Computed values

crystal; space group; system; method; remark; result; experimental value
YZrPt4Al2; P-6m2; -; DFT (PBEsol); -; atomic volume 17.6 Å³ per atom; -
Ga; R-3m; at 2 GPa; PET-OMat-S (machine-learned potential); -; atomic volume 21.9 Å³ per atom; Ga (Cmcm) at ambient pressure: volume = 18.63 Å³/atom (220 K, diffraction)
RhCu2Zn4; I4/mmm; -; LAK; -; calculated band gap Eg 0.00 eV; -
WC-type HfS; -; +2.4% biaxial strain in the (11-20) plane; r2SCAN meta-GGA; -; atomic volume 17.6 Å³ per atom; -
In3Sn2GeSb3; R3; -; r2SCAN meta-GGA; -; "DOS near EF (about ±0.4 eV) 0.357 states/eV per atom; maximum zone-centre phonon frequency ω_max of the modelled cell 146.4 cm⁻¹; alloy formation enthalpy from the P3m1 parent compounds InSnSb and InGeSb 8.075 meV atom⁻¹"; -
Ca2Cu2SiGe; P-6m2; -; PET-OMAD-S (machine-learned potential); -; atomic volume 19.8 Å³ per atom; -
ScAgIn; Amm2; -; optB86b-vdW; doubtful: it includes the strain energy of another functional's geometry; formation energy -0.35 eV/atom; -
GaB2N3; P3m1; -; HSE06 hybrid DFT; -; calculated Eg^dir 5.050 eV; -
ScNiRhSi2; I-4m2; -; HSE06 hybrid DFT; -; "DOS near EF (about ±0.2 eV) 0.416 states/eV per atom; G_Hill 81.36 GPa; Young's modulus (Voigt–Reuss–Hill average) 210.4 GPa; C11 247.2 GPa; C12 115.1 GPa; C13 127.7 GPa"; -
HfTiSe2Te2; P2/m; -; optB88-vdW; without LO-TO splitting; ω_max(Γ) 235 cm⁻¹; -
Au2AgCuIn2; C2; -; HSE06 hybrid DFT; -; atomic volume 18.6 Å³ per atom; -
Pt7Ni; Fm-3m; +2% biaxial strain in the (001) plane, other dimensions held; optB88-vdW; doubtful; total magnetic moment per atom 0.24 μB per atom; -
TlHGeF6; P1; on the lattice of TlHSnF6; r2SCAN meta-GGA; -; calculated Eg^dir 5.687 eV; -
Ti6AgSn; P-6m2; -; DFT (PBEsol); -; lowest optical-branch frequency at the BZ center (negative for an imaginary mode) 92.68 cm⁻¹; -
AgNi3Al4; Cmmm; -; DFT-LDA; -; DOS near EF (about ±0.2 eV) 0.316 states/eV per atom; -
Cs3KAg2Sb2; Pm; -; r2SCAN meta-GGA; -; atomic volume 40.6 Å³ per atom; -
CsAg2YCl6; R-3; -; DFT (PBEsol); -; "G_Hill 4.84 GPa; Young's modulus (Voigt–Reuss–Hill average) 13.04 GPa; C11 24.23 GPa; C12 12.64 GPa; C13 8.43 GPa"; -
Ca4OS3; Pmn2_1; +1.2% shear strain between [100] and [010]; PBE0; -; lowest optical-branch frequency at the BZ center (negative for an imaginary mode) 48.03 cm⁻¹; -
K2CaI2Br2; Cm; -; DFT (PBEsol); -; "shear sound speed (polycrystalline) 1.499 km/s; θD from the mean sound velocity 149.9 K"; -
Sc3C2; R-3c; -; DFT-LDA; -; formation energy -0.50 eV/atom; -
YNi2In; P6_3/mmc; -; SevenNet-0 (machine-learned potential); -; lowest optical-branch frequency at the BZ center (negative for an imaginary mode) 71.04 cm⁻¹; -
ordered NaSe0.75S0.25; P3m1; -; HSE06 hybrid DFT; -; "unit-cell edge length a 4.635 angstrom; c lattice constant 10.67 angstrom; theoretical density 3.019 g cm⁻³; mean NN distance 2.668 angstrom"; -
SiO2; C2; +0.75% uniaxial strain along [100]; r2SCAN meta-GGA; -; "distance from oxygen to the furthest atom in its first coordination sphere 1.635 angstrom; mean transverse strain ε_trans -0.261 %"; -
HfSn2S3Se3; P3m1; -; TM; doubtful: it includes the strain energy of another functional's geometry; formation energy -0.84 eV/atom; -